Q: What does r2SCAN meta-GGA give for BaMg2CdGa [I4mm]?
A: The intrinsic resistivity at 300 K is 27.6 μΩ-cm.

Q: What does GGA-PBEsol give for Al3InS2Se4 [P1]?
A: The atomic volume is 24.6 A^3/atom.

Task: estimate the r²SCAN-L result for LiMgPdSn-type VFeCoSi.
Answer: magnetization M 0.50 μ_B/atom
As measured, VFeCoSi (alloy, Fm-3m) has a saturation moment per atom of 0.525 μB (film, 10 K, saturation magnetisation).

Task: estimate the OFR2 result for CoSi [Pnma].
Answer: N(E) within ~0.2 eV of EF 0.536 states/eV per atom

Task: estimate the SevenNet-l3i5 (machine-learned potential) result for BaB2HfO6 [R-3c] (remark: without LO-TO splitting).
Answer: maximum zone-center phonon frequency (no LO-TO splitting) 1211 1/cm

Q: What does SevenNet-0 (machine-learned potential) give for L12 Ni3Pd [Pm-3m]?
A: The compression modulus is 181 GPa.

Task: estimate the r2SCAN meta-GGA result for ordered Mg0.2Zn0.8 [I4/m].
Answer: atomic volume 15.4 A^3/atom

Task: estimate the r2SCAN meta-GGA result for In5N3Sb2 [R-3m] (on the lattice of In5N3As2).
Answer: N(E) within ~0.2 eV of EF 0.240 states/eV per atom